Relaxed structures from a DFT study of interstitial W in Te (P3121)

They can include metastable forms and reference structures, such as a clean host or a free molecule. Learned potentials proposed many of the starting structures, and made any amorphous part.

A periodic cell (Te54W, charge -1, net moment 3 μB), relaxed in DD-RSH-CAM with forces of up to 0.18 eV/Å left:
55
Lattice="-13.4167 0 0 -6.7084 -11.6192 0 -6.7084 3.8731 11.8911" pbc="T T T"
Te -11.799 -4.943 0.022
Te -7.304 -4.893 0.025
Te -4.961 -1.111 0.021
Te -14.147 -8.924 0.114
Te -16.318 -5.039 0.068
W -16.549 -10.04 1.678
Te -7.684 -7.768 1.961
Te -14.458 -3.852 2.006
Te -10.025 -3.854 1.98
Te -5.573 -3.826 2.032
Te -3.164 -0.021 1.981
Te -12.181 -7.758 2.057
Te -7.649 0.042 2.066
Te -12.127 0.051 2.123
Te -16.56 -7.421 2.356
Te -9.478 -6.7 3.886
Te -11.732 -2.873 3.972
Te -16.197 -2.824 3.967
Te -7.331 -2.76 3.976
Te -4.934 1.028 3.952
Te -13.956 1.11 4.02
Te -18.667 -6.586 4.059
Te -13.744 -6.647 4.065
Te -9.509 1.379 4.317
Te -9.516 -8.779 5.892
Te -11.752 -5.051 5.942
Te -13.918 -8.819 6.018
Te -18.621 -8.635 6.04
Te -16.219 -4.87 5.988
Te -7.37 -4.879 5.987
Te -9.608 -1.162 6.045
Te -18.451 -1.036 5.987
Te -13.965 -0.952 5.984
Te -21.076 -7.712 7.849
Te -12.137 -7.768 8.015
Te -16.611 -7.706 7.973
Te -19.005 -3.852 8.012
Te -14.404 -3.858 7.96
Te -9.956 -3.832 7.961
Te -7.793 -0.055 7.956
Te -16.68 0.032 7.963
Te -12.165 0.04 7.993
Te -22.879 -6.486 9.69
Te -14.15 -6.943 9.841
Te -18.418 -6.775 9.921
Te -16.169 -2.845 9.894
Te -9.608 0.904 9.906
Te -18.515 1.012 9.888
Te -13.938 1.08 9.913
Te -11.713 -3.012 10.015
Te -20.727 -2.868 9.983
Te -25.284 -5.309 11.846
Te -7.459 2.585 11.754
Te -16.221 -4.953 11.878
Te -16.213 3.195 11.855

A periodic cell (Te54W, charge +1, net moment 3 μB), relaxed in DD-RSH-CAM:
55
Lattice="-13.4167 0 0 -6.7084 -11.6192 0 -6.7084 3.8731 11.8911" pbc="T T T"
Te -9.508 -8.765 0.024
Te -14.046 -1.067 0.024
Te -5.069 -1.045 0.002
Te -10.122 -4.017 1.845
Te -7.672 -7.754 1.919
Te -16.765 -7.708 1.941
Te -14.501 -3.845 1.934
Te -12.275 0.141 1.926
Te -5.485 -3.846 1.973
Te -3.292 0.016 1.974
Te -7.788 0.057 1.955
Te -12.126 -7.543 2.059
W -11.469 -5.47 3.812
Te -11.711 -2.802 3.817
Te -18.442 -6.683 3.937
Te -16.204 -2.811 3.917
Te -7.251 -2.832 3.913
Te -13.988 1.044 3.929
Te -5.016 1.031 3.942
Te -9.511 1.056 3.927
Te -13.917 -6.747 4.047
Te -9.187 -6.784 4.19
Te -18.489 -1.082 5.915
Te -13.977 -1.072 5.919
Te -9.558 -1.068 5.93
Te -18.492 -8.78 5.958
Te -16.232 -4.875 5.966
Te -20.598 -4.827 5.998
Te -22.985 -9.004 6.096
Te -14.012 -8.968 6.077
Te -11.813 -5.183 6.417
Te -16.735 -7.727 7.94
Te -16.733 -0.031 7.926
Te -12.212 0.005 7.896
Te -7.795 -0.033 7.928
Te -21.176 -7.804 7.954
Te -18.826 -3.82 7.971
Te -14.47 -3.823 7.966
Te -9.872 -3.751 7.985
Te -12.279 -8 8.075
Te -18.576 0.976 9.846
Te -22.965 -6.732 9.856
Te -18.482 -6.682 9.896
Te -14.03 -6.74 9.915
Te -20.717 -2.888 9.892
Te -16.209 -2.78 9.915
Te -11.743 -2.76 9.876
Te -13.946 1 9.873
Te -9.534 1.046 9.872
Te -20.849 -5.013 11.756
Te -18.683 -1.232 11.758
Te -11.857 -4.884 11.884
Te -13.941 -1.082 11.873
Te -9.585 -1.055 11.874
Te -16.271 2.887 11.856

A periodic cell (Te54W, charge +1, net moment 1 μB), relaxed in DD-RSH-CAM:
55
Lattice="-13.4167 0 0 -6.7084 -11.6192 0 -6.7084 3.8731 11.8911" pbc="T T T"
Te -9.497 -8.78 0.014
Te -0.631 -1.061 0.021
Te -16.781 -7.715 1.928
Te -10.135 -4.054 1.875
Te -14.512 -3.855 1.909
Te -12.282 0.144 1.927
Te -7.733 -7.726 1.972
Te -5.489 -3.844 1.969
Te -7.785 0.045 1.964
Te -3.294 0.024 1.972
Te -12.038 -7.627 2.113
W -11.578 -5.465 3.832
Te -11.716 -2.79 3.809
Te -18.446 -6.682 3.931
Te -16.201 -2.816 3.902
Te -7.254 -2.838 3.913
Te -9.512 1.046 3.93
Te -13.996 1.066 3.923
Te -13.941 -6.78 4.004
Te -5.018 1.029 3.956
Te -9.258 -6.714 4.218
Te -16.211 -4.903 5.931
Te -18.487 -1.094 5.929
Te -13.97 -1.065 5.907
Te -9.542 -1.077 5.943
Te -18.496 -8.779 5.955
Te -20.597 -4.846 6
Te -22.983 -8.987 6.084
Te -14.026 -8.953 6.059
Te -11.843 -5.147 6.37
Te -16.735 -7.725 7.931
Te -16.732 -0.047 7.927
Te -12.209 0.006 7.892
Te -7.789 -0.026 7.934
Te -12.277 -7.972 8.05
Te -21.188 -7.79 7.963
Te -18.801 -3.841 7.963
Te -14.467 -3.828 7.963
Te -9.815 -3.766 8.046
Te -22.956 -6.708 9.875
Te -18.481 -6.668 9.888
Te -14.023 -6.728 9.912
Te -20.71 -2.872 9.876
Te -16.184 -2.786 9.923
Te -11.73 -2.786 9.88
Te -18.56 0.951 9.862
Te -13.948 0.999 9.863
Te -9.537 1.057 9.865
Te -20.786 -4.927 11.774
Te -18.673 -1.249 11.759
Te -11.862 -4.897 11.881
Te -13.93 -1.088 11.866
Te -9.602 -1.057 11.854
Te -11.773 2.835 11.888
Te -16.261 2.873 11.864

A periodic cell (Te54W, charge +3, net moment 1 μB), relaxed in r2SCAN+rVV10:
55
Lattice="-13.4167 0 0 -6.7084 -11.6192 0 -6.7084 3.8731 11.8911" pbc="T T T"
Te -9.582 -8.859 0.009
Te -11.788 -4.977 0.035
Te -16.133 -4.894 0.013
Te -5.066 -1.061 0.085
W -16.297 -10.095 0.264
Te -9.51 -1.158 0.275
Te -16.76 -7.835 1.973
Te -12.323 -7.785 2.029
Te -7.864 -7.77 2.021
Te -9.999 -4.112 2.046
Te -5.431 -3.947 1.968
Te -14.393 -3.811 2.01
Te -3.226 0.02 2.027
Te -12.114 0.063 1.973
Te -7.891 0.187 2.184
Te -14.057 -6.724 3.948
Te -7.181 -2.936 3.899
Te -16.189 -2.771 3.944
Te -13.982 1.138 3.94
Te -9.668 -6.803 3.956
Te -11.688 -2.9 3.954
Te -4.947 1.04 4.023
Te -9.752 1.112 4.138
Te -18.746 -6.607 4.192
Te -14.131 -8.875 5.914
Te -20.64 -5.032 5.914
Te -11.841 -4.987 5.923
Te -13.963 -1.001 5.907
Te -22.914 -8.9 5.999
Te -16.243 -4.886 5.978
Te -18.418 -1.062 6.017
Te -9.558 -1.107 6.034
Te -18.626 -8.796 6.063
Te -12.322 -7.81 7.84
Te -9.993 -3.744 7.848
Te -21.113 -7.75 7.939
Te -14.48 -3.822 7.918
Te -12.206 0.09 7.918
Te -16.678 -7.758 7.953
Te -18.835 -3.867 7.962
Te -16.628 -0.01 7.982
Te -7.734 0.041 7.982
Te -23.254 -6.508 9.597
Te -20.726 -2.735 9.752
Te -11.717 -2.607 9.776
Te -18.415 -6.776 9.917
Te -13.98 -6.687 9.867
Te -16.265 -2.838 9.887
Te -13.967 1.064 9.914
Te -9.472 1.104 9.944
Te -18.365 1.069 9.954
Te -20.637 -5.001 11.685
Te -11.868 -4.757 11.82
Te -13.938 -1.108 11.861
Te -20.639 2.855 11.871
